Experiment gives unstrained LiBr (Fm-3m) an optical gap of 7.2 eV (lowest absorption peak). We ran GW (G0W0 from PBE) on LiBr in P63/mmc (-2% biaxial strain in the (10-10) plane) and found that its calculated smallest direct gap is 7.105 eV.

We ran PBEsol on LaScAl2O6 in Fm-3m, #225 and found that its calculated smallest direct gap is 1.784 eV.

When ordered Ga0.2Al0.8As in Cm, #8 (on the lattice of GaAl4P5) is calculated with HSE06@PBE, the calculated smallest direct gap is 2.497 eV.

Measurements on MgO (Fm-3m) find a band gap of 7.8 eV. We ran LAK on MgO in Fm-3m and found that its calculated smallest direct gap is 5.950 eV.

We ran PBE+D3(BJ) on SnMgO2 in P2_1/m, #11 (-1.5% biaxial strain in the (001) plane, other dimensions held) and found that its calculated smallest direct gap is 2.232 eV.

We ran BLYP on Mg2CdO3 in Immm, #71 (on the lattice of Mg2ZnO3) and found that its calculated smallest direct gap is 3.083 eV.

Experiment gives GaP0.25As0.75 (alloy, F-43m) a band gap of 1.72 eV (film, photoluminescence). We ran LAK on ordered GaP0.25As0.75 in R3m, #160 and found that its calculated smallest direct gap is 1.334 eV.

When SrSnS3 in R3m, #160 (at 1.5 GPa) is calculated with HSE06@PBE, the calculated smallest direct gap is 1.126 eV.

When Bi2Se3 (tetradymite, R-3m) at ambient pressure is measured, the band gap is 0.27 eV (298 K). We ran HSE06 on rhombohedral Bi2Se3 (at 3 GPa) and found that its calculated smallest direct gap is 0.384 eV.

When ordered AlP0.6As0.4 in R3m, #160 (+2% uniaxial strain along [0001]) is calculated with HSEsol, the calculated smallest direct gap is 2.866 eV.

As measured, MgSiN2 (Pna21) has a smallest direct gap of 6.35 eV (film, optical transmittance). When orthorhombic MgSiN2 (-1.2% uniaxial strain along [010]) is calculated with HSE03, the calculated smallest direct gap is 5.727 eV.

We ran LDA on Zn2SSe in P3m1 (+2% biaxial strain in the (0001) plane, other dimensions held) and found that its calculated smallest direct gap is 1.507 eV.

Measurements on SiC (3C, F-43m) find a smallest direct gap of 6.0 eV (298 K). When 21R-SiC in R3m is calculated with GFN1-xTB (tight binding), the calculated smallest direct gap is 2.941 eV.

We ran LDA on ordered Al0.5Ga0.5N in P3m1, #156 (-3% biaxial strain in the (11-20) plane) and found that its calculated smallest direct gap is 3.117 eV.

As measured, BN (hexagonal (layered), P63/mmc) has a smallest direct gap of 6.42 eV (film, 300 K, photocurrent excitation spectroscopy). We ran PBE0@PBE on w-BN and found that its calculated smallest direct gap is 10.71 eV.

As measured, BaTiO3 (Pm-3m) has a band gap of 3.41 eV (thermal gap from high-temperature equilibrium conductivity (above 600 C), conductivity minimum vs PO2). We ran HSE06 on cubic perovskite BaTiO3 and found that its calculated smallest direct gap is 3.149 eV.

When SrPbTi2O6 in Pmm2, #25 (-2.25% biaxial strain in the (010) plane) is calculated with WC, the calculated smallest direct gap is 2.073 eV.

We ran HSE06@PBE on In2GaAlO6 in P-6m2, #187 and found that its calculated smallest direct gap is 3.764 eV.

We ran rVV10 on ordered W0.5Mo0.5O3 in Pm, #6 (+3% biaxial strain in the (001) plane, other dimensions held) and found that its calculated smallest direct gap is 2.621 eV.

We ran r²SCANh on NaCsTe in P4/nmm, #129 and found that its calculated smallest direct gap is 2.350 eV.

When Al5P2As2Sb in Imm2, #44 is calculated with r2SCAN, the calculated smallest direct gap is 1.348 eV.

When CsO in Immm, #71 (+2% biaxial strain in the (100) plane) is calculated with GLLB-SC, the calculated smallest direct gap is 4.822 eV.

When cubic Cs2ZrI6 (-1.6% biaxial strain in the (001) plane) is calculated with AM05, the calculated smallest direct gap is 1.594 eV.

We ran GFN1-xTB (tight binding) on ordered CuCl0.25I0.75 in Cm, #8 (at 0.5 GPa) and found that its calculated smallest direct gap is 2.232 eV.

When AlSc2N3 in P-3m1, #164 is calculated with HSEsol, the calculated smallest direct gap is 2.971 eV.

When AlBN2 in R3m, #160 (-2% biaxial strain in the (0001) plane) is calculated with TPSS, the calculated smallest direct gap is 3.867 eV.

We ran r²SCANh on Pb2BiTaO6 in Pmm2, #25 and found that its calculated smallest direct gap is 2.547 eV.

We ran PBEsol on a nanosheet of WS2 (+3% biaxial strain in its plane) and found that its calculated smallest direct gap is 1.552 eV.

Measurements on unstrained LaNbO4 (monoclinic fergusonite, C2/c) find a band gap of 4.35 eV (powder, UV-vis diffuse reflectance). We ran HSE06@PBE on LaNbO4 in C2/c, #15 (on the lattice of YNbO4) and found that its calculated smallest direct gap is 5.855 eV.

When In5AlP6 in P3m1 is calculated with SCAN, the calculated smallest direct gap is 1.061 eV.

When Mg3Cd5S7Se in P3m1, #156 (on the lattice of Mg3Zn5S7Se) is calculated with optB88-vdW, the calculated smallest direct gap is 1.540 eV.

When SnZnS2 in Pm, #6 is calculated with r²SCANh (remark: doubtful: the step to a band edge, which was taken from another method's bands, may not hold here), the calculated smallest direct gap is 0.636 eV.